rhombohedral Rb2FeSe2O6 (#166), neutral O(i) defect, 44-atom cell | r²SCAN | theoretical largest energy gap near the Fermi level 0.565 eV | theoretical gap between the highest occupied and lowest unoccupied levels 0.000 eV
Pb3SnTe4 (R-3m), Se substituting for Te (next to 3 Pb and 3 Sn), 1 in 16 | HSE06 (remark: doubtful: the cells may differ in a second way, such as a distortion that only some of them made, so their differences needn't come from the stated change) | theoretical largest energy gap near the Fermi level 0.893 eV | theoretical gap between the highest occupied and lowest unoccupied levels 0.893 eV
CaIrO3-type magnesium metagermanate, Se(Ge) defect, 1 in 6 | LDA | theoretical largest energy gap near the Fermi level 2.417 eV | theoretical gap between the highest occupied and lowest unoccupied levels 2.417 eV [observed: undoped MgGeO3 (Pbca): optical gap 5.68 eV (polycrystal, 295 K, diffuse reflectance)]
triclinic In4GaBAs6 (#1) | HSE06 | theoretical largest energy gap near the Fermi level 0.302 eV | theoretical gap between the highest occupied and lowest unoccupied levels 0.302 eV
triclinic Pb5CdSe3Te3 (#1) | LDA | theoretical largest energy gap near the Fermi level 0.443 eV | theoretical gap between the highest occupied and lowest unoccupied levels 0.443 eV
Y2GeO5 (C2/c), Co substituting for Ge, 1 in 4 | HSE06 (remark: doubtful) | theoretical largest energy gap near the Fermi level 3.061 eV
monoclinic TiPtS3Se (#8), neutral V(S) defect (site 1 of 3), 36-atom cell | DD-r2SCANH+SOC | theoretical largest energy gap near the Fermi level 0.713 eV | theoretical gap between the highest occupied and lowest unoccupied levels 0.713 eV
Y4Al4O11 (Pm), La substituting for Y (site 1 of 4), 1 in 8 | GGA-PBEsol | theoretical largest energy gap near the Fermi level 2.244 eV | theoretical gap between the highest occupied and lowest unoccupied levels 1.843 eV
triclinic InGaP2 (#1) | HSE06 | theoretical largest energy gap near the Fermi level 1.857 eV | theoretical gap between the highest occupied and lowest unoccupied levels 1.857 eV [observed: Ga0.5In0.5P (alloy, F-43m): band gap 1.9 eV (298 K, direct, random alloy (disordered Ga/In))]
Zn3In2Se6 (R3), Pb substituting for In (site 2 of 2), 1 in 6 | r²SCAN (remark: doubtful: the moment doesn't fit the electron count, so bands are partly filled on this k-mesh) | theoretical largest energy gap near the Fermi level 0.729 eV | theoretical gap between the highest occupied and lowest unoccupied levels 0.000 eV
Na2LiTaS4 (P-42m), neutral Ta-on-Li antisite, 32-atom cell | HSE06 | theoretical largest energy gap near the Fermi level 1.903 eV | theoretical gap between the highest occupied and lowest unoccupied levels 1.725 eV
delafossite AgAlO2 (R-3m) | MN12-SX | theoretical largest energy gap near the Fermi level 2.971 eV | theoretical gap between the highest occupied and lowest unoccupied levels 2.971 eV [observed: optical gap 3.6 eV (powder, diffuse reflectance)]